Simulation summary

HSE06 gives the (110) surface of chalcopyrite AgAlS2 (I-42d) (4.0 Å film) a calculated band gap of 3.8 eV. Measurements on bulk AgAlS2 (chalcopyrite, I-42d) find a band gap of 3.13 eV. PBE gives CaCo2As2 (I4/mmm) a N(E) within ~0.2 eV of EF of 0.554 states/eV per atom, a near-EF spin polarization of 22.51 % and a largest local magnetic moment (spin contribution) of 0.649 μ_B. Measurements on CaCo2As2 (I4/mmm) find an ordered moment of 0.37 μB (for Co, 10 K, saturation magnetisation). PBEsol predicts that Mn2CoAu (P4/mmm) (remark: not the ground state) has a min. optical phonon freq. at Γ (imag. as negative) of 123.2 cm⁻¹. r2SCAN gives the Ti3MoSi2C6(100) surface (C2) (9.7 Å film) a N(E) within ~0.2 eV of EF of 0.227 states/eV per atom. PBE+D3(BJ) predicts that In replacing Mo in WMoSSe3 (P3m1) (1 in 4) has a ΔE_sub of 4.7 eV. PBEsol gives alpha-Zr (P63/mmc) a N(E) within ~0.4 eV of EF of 1.091 states/eV per atom. PBE predicts that vanadium replacing Si (site 1 of 2) in ZrSi5N8 (I-4) (1 in 10) has a lattice parameter c of 6.666 Å, a ⟨dNN⟩ (dopant site, 4-fold coordination) of 1.901 Å and a ΔV_atom/V_atom of 0.953 %. HSE06@PBE gives the (11-20) surface of SnGeSeTe (R3m) (4.2 Å film) an E_vac − E_CBM of 3.7 eV. r2SCAN predicts that a (0001) film of RuIr (about 9 Å thick ({0001} on the underlying hexagonal axes), with Ag for the outermost Ir) (remark: doubtful: the average over energy may be far from the value at the Fermi level itself, and can even change the other way) has a N(E) within ~0.2 eV of EF of 0.863 states/eV per atom. HSEsol gives the (11-20) surface of GeSi2 (P3m1) (3.9 Å film, hydrogen-capped) a calculated band gap of 2.8 eV. vdW-DF2 gives the (10-11) surface of ilmenite-type LiNbO3 (R-3) (13.0 Å film) an E_vac − E_CBM of 4.1 eV. Experiment gives LiNbO3 (R3c) an electron affinity of 1.5 eV. PBE+D3(BJ) gives cadmium chloride (P-4m2) an average volume per atom of 29 Å³ per atom. In the lab, CdCl2 (R-3m) shows a volume of 24.94 Å³/atom (diffraction).